[DFT (r2SCAN)] ordered MgCl1.5Br0.5 (P-6m2): lowest ω_opt(Γ) (< 0 if imaginary) = 53.79 cm⁻¹, one-third of the trace of the high-frequency dielectric tensor = 2.687
[MEAM (force field)] Pt2Al3 (P-3m1): lowest ω_opt(Γ) (< 0 if imaginary) = 141.2 cm⁻¹
[DFT (r2SCAN)] NbWAl (P-6m2): DOS at the Fermi level = 0.632 states/eV per atom, Fermi-surface average of vF = 4.561 10⁵ m/s
[rVV10] Sn2ZrMo2S10 (P-3m1): density ρ = 4.354 g/cc, mean nearest-neighbor separation = 2.543 Å, unit cell dimension a = 3.570 Å, c lattice constant = 29.07 Å, average distance from the Zr site to its 6 nearest neighbors = 2.562 Å
[DFT (r2SCAN)] InBTeF4 (F-43m) (remark: doubtful): electronic density of states near the Fermi level (within about 0.2 eV) = 0.079 states/eV per atom
[DFT (PBEsol)] ZrGeSi (F222): average volume per atom = 16.9 Å³ per atom
[PET-OMat-S (machine-learned potential)] HgCd2S2Se (P3m1), ε_biax = -1.6% in the (0001) plane: average volume per atom = 27.1 Å³ per atom
[DFT (PBE)] YInGeSiO7 (P1), ε_biax = +1% in the (001) plane: average volume per atom = 13.5 Å³ per atom
[DFT (PBE)] cubic CsHgCl3 (Pm-3m), +0.75% axial strain in the [110] direction: average volume per atom = 31.6 Å³ per atom; vs expt.: unstrained CsHgCl3 (Pm-3m): volume = 32.20 Å³/atom (diffraction)
[PBE+D3(BJ)] NbMoS4 (P-6m2), ε_biax = +1% in the (0001) plane: lowest ω_opt(Γ) (< 0 if imaginary) = 28.63 cm⁻¹
[rigid-ion Morse (force field)] Fe2O3 (R-3c), ε_biax = -4.5% in the (0001) plane, all other strains zero: E_strain = 72.40 meV/atom, mean in-plane normal stress in the tension-positive convention = -29.81 GPa
[DFT (r2SCAN)] alpha-CaF2: average volume per atom = 13.4 Å³ per atom; vs expt.: volume = 13.59 Å³/atom (diffraction)
[DFT (LDA)] MoOF2 (P4/mmm), at 3 GPa (remark: doubtful): unit cell dimension a = 3.948 Å, c lattice constant = 3.710 Å, mean nearest-neighbor separation = 1.915 Å, average distance from the Mo site to its 6 nearest neighbors = 1.935 Å
[r2SCAN0] CrF2 (P21/c), ε_biax = +2.4% in the (100) plane: calculated electronic band gap = 5.01 eV
[RPBE+SOC] fcc Sn, +2.4% [111] uniaxial strain, lateral dimensions fixed: electronic density of states near the Fermi level (within about 0.2 eV) = 0.544 states/eV per atom, Fermi-surface average of vF = 14.58 10⁵ m/s
[DFT (r2SCAN)] ordered AlP0.25As0.75 (Pmm2), ε_biax = -0.8% in the (001) plane: calculated electronic band gap = 1.59 eV
[DFT (LDA)] Mg4Te3Se (P-43m): VRH Poisson's ratio = 0.360, longitudinal wave speed cL in a polycrystal = 3.928 km s⁻¹, polycrystalline shear wave velocity = 1.836 km s⁻¹, elastic Debye temperature θD = 196.8 K
[DFT (r2SCAN)] ordered Ta0.4Nb0.6N (C2/m), at a pressure of 16 GPa: electronic density of states near the Fermi level (within about 0.2 eV) = 0.329 states/eV per atom
[DFT (LDA)] SnO (Pmn21): calculated min. direct gap = 1.872 eV; vs expt.: SnO (P4/nmm): smallest direct gap = 2.27 eV
[DFT (PBEsol)] Sc2Zn3Sb4 (P-43m), at a pressure of 1 GPa: unit cell dimension a = 6.301 Å, density ρ = 5.132 g/cc, mean nearest-neighbor separation = 2.720 Å, average distance from the Zn site to its 4 nearest neighbors = 2.723 Å
[DFT (r2SCAN)] Ge3TiO8 (C2/m): enthalpy of formation = -2.22 eV per atom
[DFT (PBE)] In3GaP4 (P-43m), -1.2% biaxial strain in the (111) plane: CBM effective mass = 0.06 mₑ
[DFT (LDA)] Ag4WO4 (I4/mmm): CBM effective mass = 0.26 mₑ
[GLLB-SC] ordered ZnSn0.5Ge0.5O3 (R3), ε_biax = +0.75% in the (0001) plane: CBM effective mass = 0.25 mₑ